{"formula": "Sc2GaN3", "sg": "#164", "xc": "PBEsol", "remark": "without LO-TO splitting", "highest-frequency Γ mode without LO–TO splitting [1/cm]": 648}
{"formula": "Ca2PbSnO6", "sg": "#25", "xc": "MACE-MPA-0 (machine-learned potential)", "remark": "without LO-TO splitting", "highest-frequency Γ mode without LO–TO splitting [1/cm]": 636}
{"formula": "tetragonal ZrO2", "case": "+1% strain along the [110] axis, no transverse cell relaxation", "expt.": "unstrained ZrO2 (tetragonal, P42/nmc): highest zone-centre phonon = 648 cm⁻¹ (powder, Raman spectroscopy)", "xc": "rigid-ion Morse (force field)", "remark": "doubtful: the result may have an error that comes from the set-up or the analysis; without LO-TO splitting", "highest-frequency Γ mode without LO–TO splitting [1/cm]": 712}
{"formula": "alpha-NiS", "case": "ε_biax = +3.6% in the (0001) plane, all other strains zero", "expt.": "unstrained NiS (R3m): highest zone-centre phonon = 370 cm⁻¹ (Raman)", "xc": "r²SCAN", "remark": "without LO-TO splitting", "highest-frequency Γ mode without LO–TO splitting [1/cm]": 265}
{"formula": "niccolite (NiAs)", "case": "(10-10) in-plane biaxial strain of +1%", "xc": "PBEsol", "remark": "without LO-TO splitting", "highest-frequency Γ mode without LO–TO splitting [1/cm]": 284}
{"formula": "SnSiO4", "sg": "Cmmm", "case": "+4.5% shear strain between [100] and [010]", "xc": "rigid-ion Morse (force field)", "remark": "without LO-TO splitting", "highest-frequency Γ mode without LO–TO splitting [1/cm]": 939}
{"formula": "vacancy-ordered double perovskite Rb2ZrCl6", "xc": "PBE", "remark": "without LO-TO splitting", "highest-frequency Γ mode without LO–TO splitting [1/cm]": 313}
{"formula": "LiCuBi", "sg": "F-43m", "xc": "vdW-DF-cx", "remark": "without LO-TO splitting", "highest-frequency Γ mode without LO–TO splitting [1/cm]": 291}
{"formula": "ordered Cd0.25Zn0.25Hg0.5Te", "sg": "#111", "xc": "PBEsol", "remark": "without LO-TO splitting", "highest-frequency Γ mode without LO–TO splitting [1/cm]": 169}
{"formula": "Ca3BeF8", "sg": "Cmmm", "xc": "PBE", "remark": "without LO-TO splitting", "highest-frequency Γ mode without LO–TO splitting [1/cm]": 453}
{"formula": "Hg2ZnTe3", "sg": "#119", "xc": "PET-MAD-S 1.6 (machine-learned potential)", "remark": "without LO-TO splitting", "highest-frequency Γ mode without LO–TO splitting [1/cm]": 172}
{"formula": "CuAu-ordered InGaSb2", "sg": "P-4m2", "case": "+2.4% uniaxial strain along [100]", "xc": "PBEsol", "remark": "without LO-TO splitting", "highest-frequency Γ mode without LO–TO splitting [1/cm]": 200}
{"formula": "ordered In0.5Al0.5P", "sg": "#160", "case": "lattice fixed to that of GaAlP2", "xc": "PBE", "remark": "without LO-TO splitting", "highest-frequency Γ mode without LO–TO splitting [1/cm]": 474}
{"formula": "Sb2S3", "case": "atomically thin sheet, biaxially strained in plane by -1%", "xc": "PBEsol+D3", "remark": "without LO-TO splitting", "highest-frequency Γ mode without LO–TO splitting [1/cm]": 303}
{"formula": "HfN", "sg": "Fm-3m", "case": "on the lattice of TiN", "xc": "PBEsol", "remark": "without LO-TO splitting", "highest-frequency Γ mode without LO–TO splitting [1/cm]": 715}
{"formula": "orthorhombic RuB2", "case": "uniaxial strain ∥ [100]: -2.4%", "xc": "r²SCAN", "remark": "without LO-TO splitting", "highest-frequency Γ mode without LO–TO splitting [1/cm]": 851}